Simulation summary

According to DFT (PBE), P substituting for C (3-fold site) in NbSiC2 [R3m] (1 in 14) has an electronic density of states near the Fermi level (within about 0.4 eV) of 0.387 states/eV per atom.
At the DFT (PBE) level, Co2FeAl [P4/mmm] shows an a of 2.869 Å, a unit-cell parameter c of 5.692 Å, a crystallographic density Dx of 7.115 g cm⁻³, an average distance from each atom to its closest neighbor of 2.465 Å and a smallest interatomic separation of 2.451 Å.
According to DFT (PBEsol), ordered In0.5Ga0.5As0.5Sb0.25P0.25 [Pm, #6] has a crystallographic density Dx of 5.355 g cm⁻³, an average distance from each atom to its closest neighbor of 2.484 Å, an a of 5.910 Å, a cell parameter along the b axis of 4.181 Å, a unit-cell parameter c of 8.429 Å and a β angle of the conventional unit cell of 90.19 deg.
At the DFT (PBE) level, neutral interstitial O in ordered ZnSe0.5Te0.5 [Cm, #8] ((11-20) biaxial strain ε = -1.5%, 32-atom cell, relative to the pure elements) (remark: doubtful: it includes the strain energy of another functional's geometry) shows a formation energy E_f of 0.29 eV.
At the PBE+D3(BJ) level, InBiTe3 [C2/m, #12] shows an a of 19.93 Å, a cell parameter along the b axis of 4.338 Å, a unit-cell parameter c of 7.473 Å, a crystallographic density Dx of 7.320 g cm⁻³, an average distance from each atom to its closest neighbor of 3.006 Å and a β angle of the conventional unit cell of 97.18 deg.
According to PBE0@PBE, the (11-20) surface of MgGeN2 [P3m1] (9.6 Å film) has an E_vac − E_CBM of 3.31 eV.
According to vdW-DF-cx, ordered Mg0.25Cd0.25Zn0.5S(11-20) [R3m, #160] (3.9-Å-thick slab) has an E_vac − E_CBM of 3.00 eV.
At the hybrid DFT (HSE06) level, AlPO4 [P21, #4] shows a computed energy gap of 7.20 eV. Experiment gives AlPO4 (phase not stated) an optical gap of 8.1 eV.
At the PET-OMAD-S (machine-learned potential) level, Ba2Te3 [I41md, #109] shows a cell volume per atom of 36.0 Å3/atom.
According to PBE0@PBE, the (10-10) surface of wurtzite CdTe [P63mc] (11.9 Å film) has a computed minimum direct band gap of 2.591 eV. Measurements on CdTe (P63mc) find a band gap of 1.47 eV (film, UV-Vis absorption).
At the PBEsol+D3(BJ) level, a neutral P monovacancy in ordered Ga0.5Al0.5P [P-4m2, #115] (calculated in a cell of 32 atoms) (remark: doubtful) shows a net spin magnetization integrated over the cell of 0.347 μ_B and a maximum atom-resolved spin moment of 0.034 μ_B.
At the DFT (PBEsol) level, c-BN(110) (14.0-Å-thick slab) shows an E_vac − E_CBM of 4.31 eV. Experimentally, BN (cubic, F-43m) has an electron affinity of -0.3 eV.
At the DFT-LDA level, TaYC2(10-10) [R-3m, #166] (4.7-Å-thick slab) shows an electronic density of states near the Fermi level (within about 0.2 eV) of 0.848 states/eV per atom.
According to MACE-MPA-0 (machine-learned potential), a neutral Ti monovacancy in tausonite (TiSrO3) (40-atom supercell, elemental reference states) has a formation energy E_f of 14.62 eV.
At the BLYP level, ordered NaMgSb0.5P0.5 [Cm, #8] (remark: doubtful: it includes the strain energy of another functional's geometry) shows an energy relative to the composition-weighted average of NaMgP and NaMgSb in their P63mc forms of 19.13 meV/atom.
According to DFT-LDA, Ni2CaSi [P63/mmc, #194] (remark: doubtful: it includes the strain energy of another functional's geometry) has an E_f of -0.60 eV atom⁻¹.
At the DFT (PBE) level, a (101) surface slab of TiH2 (~8 Å thick) shows a work function φ of 4.12 eV.
According to DFT (PBE), a sheet of Si2AsP (remark: doubtful) has an E_vac − E_CBM of 3.93 eV.
At the PBE+D3(BJ) level, CaBa2B2O6(100) [C2/m, #12] (8.4-Å-thick slab) (remark: doubtful) shows a computed minimum direct band gap of 3.579 eV.
At the PBE+D3(BJ) level, SnI2 [P-3m1, #164] shows an a of 4.470 Å, a unit-cell parameter c of 6.967 Å, a crystallographic density Dx of 5.131 g cm⁻³, an average distance from each atom to its closest neighbor of 3.187 Å and a mean separation ⟨d⟩ between tin and its 6 closest neighbors of 3.187 Å. In the lab, SnI2 (C2/m) shows a density of 5.28 g/cm³ (298 K).
According to SCAN, ZrGeSi4N8 [F-43m, #216] has a cell volume per atom of 9.4 Å3/atom.
At the PBE+D3(BJ) level, ordered InSb0.5As0.25P0.25 [P-42m, #111] shows a cell volume per atom of 31.2 Å3/atom.
According to PET-OMAD-S+D3(BJ) (machine-learned potential), AlGa2Sb3(100) [I-4m2, #119] (8.8-Å-thick slab) has a surface energy of 0.80 J/m2.
According to DFT-LDA, a neutral In monovacancy (next to 6 Te) in GaIn2Te2Se [P3m1, #156] (24-atom supercell, elemental reference states) (remark: doubtful: it includes the strain energy of another functional's geometry) has a formation energy E_f of 0.60 eV.